Computed values

GeBiSbTe4 (R3m, no. 160), point defect V_Sb⁰, relative to the pure elements, supercell of 28 atoms by PET-OMat-S (machine-learned potential) (remark: doubtful: it includes the strain energy of another functional's geometry) => ΔE_f 0.50 eV
AlOF (Pmmn, no. 59), 2D sheet, 2L by PBE+D3(BJ) => calculated bandgap energy 5.63 eV
ordered Ge0.5Si0.5CrTe3 (R3, no. 146) by MACE-MPA-0+D3(BJ) (machine-learned potential) => incompressibility 29 GPa
ordered AlSb0.25P0.25As0.5 (Pm, no. 6), point defect V_Al⁰ (next to 3 As and 1 Sb), calculated in a cell of 32 atoms by DFT-LDA => calculated widest band gap in the vicinity of the Fermi level 0.379 eV, calculated ε(lowest unoccupied) − ε(highest occupied) 0.000 eV
B20 CoGe, (001)-oriented surface, 9.2 Å slab by DFT (PBE) (remark: doubtful: it includes the strain energy of another functional's geometry) => surface formation energy 1.24 J/m^2
zinc-blende GaAs (F-43m), (110) surface, 14.3 Å film by DFT (PBEsol) (remark: doubtful: it includes the strain energy of another functional's geometry) => surface formation energy 0.74 J/m^2; vs experimental value: surface energy 0.76 J/m² ((110) face, fracture surface energy)
ordered GeS0.75Se1.25 (C2, no. 5), (100)-oriented surface, 15.3 Å slab by DFT (PBEsol) => conduction band minimum below the vacuum level 4.32 eV
RbNaLi2O2 (Pmn21), (100) surface, 3.4 Å film by SCAN (remark: doubtful: it includes the strain energy of another functional's geometry) => surface formation energy 0.51 J/m^2
Sb2SeTe2 (R3m, no. 160), 2D sheet, 2L by rev-vdW-DF2 (remark: doubtful) => VBM depth below vacuum 4.72 eV
ilmenite-type CaSnO3 by r2SCAN meta-GGA => density 5.098 g/cc, average nearest-neighbour interatomic distance 2.107 Å, unit cell dimension a 5.516 Å, c 15.34 Å, avg. distance from Sn to its 6 NNs 2.093 Å; vs experimental value: a = 5.487, c = 15.287 Å (diffraction); CaSnO3 (perovskite type, Pnma): density 5.572 g/cm³ (X-ray cell volume)
2H-SnS2, 2D sheet, 2L by PBE+D2 => conduction band minimum below the vacuum level 5.22 eV; vs experimental value: SnS2 (P-3m1): electron affinity 4.2 eV
CoNiSi2 (Pmc21) by DFT (PBE) (remark: doubtful: it includes the strain energy of another functional's geometry) => E_f -0.51 eV/atom
ordered Sn0.25Si0.75 (R3m, no. 160), (11-20)-oriented surface, H-terminated 8.1 Å slab by RPBE => VBM depth below vacuum 4.62 eV
MoP4 (C2/c, no. 15), (001)-oriented surface, 5.4 Å slab by DFT (PBE) (remark: doubtful: it includes the strain energy of another functional's geometry) => surface formation energy 1.00 J/m^2
Sc4Se2Te3S, sheet by DFT (PBE) (remark: doubtful) => conduction band minimum below the vacuum level 5.09 eV
HfZrSe4 (C2/m), sheet, 1 layer by r²SCAN+rVV10 => VBM depth below vacuum 5.95 eV
ordered Sn0.125Si0.875C (Pm, no. 6), point defect H_i⁰, calculated in a cell of 32 atoms by DFT (PBE) => maximum host-atom displacement 0.192 Å
CuAl4 (C2/m, no. 12), (001)-oriented surface, 17.8 Å slab by MACE-MPA-0 (machine-learned potential) => surface formation energy 0.77 J/m^2
In3Ga2AlP6 (P3m1, no. 156), point defect V_P⁰ (site 5 of 6), calculated in a cell of 36 atoms by DFT (PBEsol) (remark: doubtful: two programs disagree under PBEsol) => total magnetization of the cell 0.938 μB
GaAlO3 (R32, no. 155), point defect V_O⁰ (site 2 of 2), relative to the pure elements, supercell of 40 atoms by r²SCAN+D3(BJ) => ΔE_f 6.87 eV
InAlSb2 (P-4m2) by DFT (PBEsol) => frequency of the highest optical mode at Γ in the computed cell 308.4 1/cm
W3Al5 (Pmmm, no. 47), point defect Cd_Al (site 3 of 4), 5% Cd substitution by r2SCAN meta-GGA => unit cell dimension a 3.546 Å, lattice constant b 4.196 Å, c 8.194 Å, mean distance between the dopant and its 12 nearest neighbours 2.848 Å, change in cell volume per atom 1.412 %
TiTa2NbC4 (R3m, no. 160) by PET-OMAD-S (machine-learned potential) => c44 193.5 GPa
MnCdV2O7 (C2, no. 5) by r²SCAN+rVV10 => CBM effective mass 1.93 m₀
InPb4Te5 (I4/mmm), (100) surface, 9.0 Å film by AM05 => VBM depth below vacuum 3.88 eV
MgHg2STe2 (P3m1, no. 156) by HSE06 hybrid DFT => calculated ε(lowest unoccupied) − ε(highest occupied) 0.070 eV
ZrO2 (P42/nmc, no. 137), (100)-oriented surface, 7.2 Å slab by DFT (PBE) (remark: doubtful: it includes the strain energy of another functional's geometry) => surface formation energy 0.97 J/m^2; vs experimental value: ZrO2 (tetragonal, P42/nmc): mean surface energy 0.9 J/m² (powder, nanostructure, surface enthalpy, nanocrystalline, area from XRD crystallite size, oxide melt solution calorimetry)
Ta2Fe2BiSb (P-4m2, no. 115) by rSCAN => CBM effective mass 0.38 m₀
HfZr2MoB8 (Pmmm), neutral Mo-on-Zr antisite (site 1 of 2), 24-atom cell by DFT (PBEsol) => mean outward relaxation of the nearest neighbours around the defect -0.028 Å, maximum host-atom displacement 0.070 Å
ordered AlP0.2As0.6Sb0.2 (R3m, no. 160), (11-20)-oriented surface, 8.1 Å slab by DFT-LDA => surface formation energy 0.80 J/m^2
Si2CGe (P-4m2, no. 115), (100)-oriented surface, 5.2 Å slab by DFT (PBEsol) => surface formation energy 1.24 J/m^2
NbMoS4 (Cm, no. 8), point defect Ta_Nb, 16.7% Ta substitution by GFN1-xTB (tight binding) => D(E) averaged from about 0.4 eV below to about 0.4 eV above E_F 0.547 states/eV per atom